{"compound": "Sc2In2AlN5", "space_group": "R3m", "system": "at 8 GPa", "method": "hybrid DFT (HSE06)", "calculated VBM–CBM gap [eV]": 2.99}
{"compound": "CsCaBr2Cl", "space_group": "Cmmm", "method": "TASK", "calculated VBM–CBM gap [eV]": 6.63}
{"compound": "MoP2 (molybdenum diphosphide)", "space_group": "Fd-3m", "method": "TPSS", "density of states within about 0.2 eV of the Fermi energy [states/eV per atom]": 0.687}
{"compound": "In2AlP3", "space_group": "C2221", "method": "DFT (PBEsol)", "remark": "without LO-TO splitting", "top zone-centre optical mode [cm-1]": 421}
{"compound": "VCoGe", "space_group": "P63/mmc", "system": "-0.8% biaxial strain in the (0001) plane", "method": "PET-OMAD-S (machine-learned potential)", "remark": "without LO-TO splitting", "top zone-centre optical mode [cm-1]": 313}
{"compound": "Ag2VPO6", "space_group": "C2/m", "system": "at 6 GPa", "method": "DFT (r2SCAN)", "static relative permittivity": 13.5}
{"compound": "MgCdZn2S3Se", "space_group": "Cm", "method": "optB88-vdW", "highest Γ-point phonon frequency of the simulation cell [cm-1]": 341.1}
{"compound": "Ba3As2P", "space_group": "P-62m", "method": "hybrid DFT (HSE06)", "calculated VBM–CBM gap [eV]": 1.02}
{"compound": "WPd3", "space_group": "I4/mmm", "system": "at 10 GPa", "method": "MN15-L", "calculated VBM–CBM gap [eV]": 0.00}
{"compound": "PbCaF4", "space_group": "P4/mmm", "method": "SCAN+rVV10", "harmonic mean of the directional hole effective masses [m0]": 2.309}
{"compound": "HfZrMoIr", "space_group": "F-43m", "method": "hybrid DFT (HSE06)", "lowest optical-branch frequency at the BZ center (negative for an imaginary mode) [cm-1]": 141.0}
{"compound": "Ta3MoV2C6", "space_group": "P4mm", "method": "DFT (r2SCAN)", "volume [Å³/atom]": 10.4}
{"compound": "LaPdTe", "space_group": "P-6m2", "method": "r²SCAN+rVV10", "volume [Å³/atom]": 25.2}
{"compound": "PbZn3SSe3", "space_group": "Pmm2", "system": "on the lattice of PbCd3SSe3", "method": "hybrid DFT (HSE06)", "calculated VBM–CBM gap [eV]": 1.40}
{"compound": "GeO2", "space_group": "P1", "method": "rigid-ion Morse (force field)", "volume [Å³/atom]": 22.4, "observed": "GeO2 (P42/mnm): volume = 9.21 Å³/atom (diffraction)"}
{"compound": "Zn6SnO8", "space_group": "Fm-3m", "method": "DFT (r2SCAN)", "electron band mass [m0]": 0.23}
{"compound": "Pd2Si (palladium silicide)", "space_group": "R-3m", "method": "MACE-MPA-0 (machine-learned potential)", "bulk modulus [GPa]": 151}
{"compound": "Cs2La2SSe3", "space_group": "P3m1", "system": "+0.75% biaxial strain in the (0001) plane", "method": "WC", "calculated smallest direct gap [eV]": 2.430}
{"compound": "SrCaSc2P2O2", "space_group": "Pm", "method": "SG4", "volume [Å³/atom]": 22.0}
{"compound": "SnSi5", "space_group": "Imm2", "system": "-4.5% uniaxial strain along [001], other dimensions held", "method": "GFN1-xTB (tight binding)", "strain-induced change in total energy [meV per atom]": 19.20, "longitudinal stress in uniaxial tension (+) or compression (−) [GPa]": -5.991}
{"compound": "Nb3Cu", "space_group": "Cmmm", "method": "DFT (r2SCAN)", "density of states within about 0.2 eV of the Fermi energy [states/eV per atom]": 0.789, "average Fermi velocity [10⁵ m/s]": 4.359, "direction-averaged Drude plasma frequency [eV]": 5.846, "bulk resistivity × MFP, directional mean [10⁻¹⁶ Ω m²]": 8.574}
{"compound": "wurtzite gallium nitride", "system": "+4.5% shear strain between [11-20] and [1-100]", "method": "HISS", "calculated VBM–CBM gap [eV]": 3.91, "observed": "unstrained GaN (wurtzite, P63mc): band gap = 3.39 eV (298 K)"}
{"compound": "SrAu2Al3", "space_group": "P6/mmm", "method": "DFT (r2SCAN)", "density [g/cm^3]": 7.802, "mean NN distance [angstrom]": 2.794, "lattice parameter along the a axis [angstrom]": 5.684, "c [angstrom]": 4.278, "mean bond length between the Au site and its 6 nearest neighbours [angstrom]": 2.696}
{"compound": "Lu6TaO12", "space_group": "R-3", "method": "DFT (PBEsol)", "bulk modulus [GPa]": 171}